Crystal  Symmetry  Case  expt.  Functional  Remark  IP [eV]
hexagonal boron nitride  P6̄m2  isolated sheet, 5L  -  LDA  -  6.0
monoclinic MoWSe₃Te  C2/m  isolated sheet, thickness 1 layer  -  PBE  doubtful  5.2
2H-zinc selenide(101̄0)  -  6.9 Å thick film  ZnSe (F-43m): ionisation energy 6.76 eV  PBE  -  5.6
WMoSe2Te2  Cm  sheet, 2 layers  -  rev-vdW-DF2  -  5.1
Sb2Se3  Pnma  sheet, 1 layer  Sb2Se3 (orthorhombic, Pbnm setting, Pnma): ionisation energy 5.13 eV ((100) face, XPS valence band edge and secondary electron cut-off)  HSEsol  -  5.7
orthorhombic ZrSSe(110)  Imma  10.7 Å thick film  -  RPBE  -  5.6
orthorhombic zirconia(100)  Pca2₁  7.9 Å thick film  -  PBE  -  7.3
rhombohedral molybdenum disulfide  -  isolated sheet, thickness 1 layer  MoS2 (2H monolayer, P63/mmc): ionisation energy 6.02 eV (monolayer, UPS)  LDA  -  6.2
InGaSe2  Cm  sheet, 2 layers  -  PBE+rVV10L  -  5.6
wurtzite lithium iodide(101̄0)  -  4.0 Å thick film  LiI (Fm-3m): ionisation energy 7.3 eV (photoemission threshold)  PBE+D2  -  6.6
Si2GeC  Cm  (010) surface, 6.9 Å film  -  optB88-vdW  -  4.4
rhombohedral indium sulfide(101̄1)  R3̄c  8.2 Å thick film  -  HSE06@PBE  -  7.3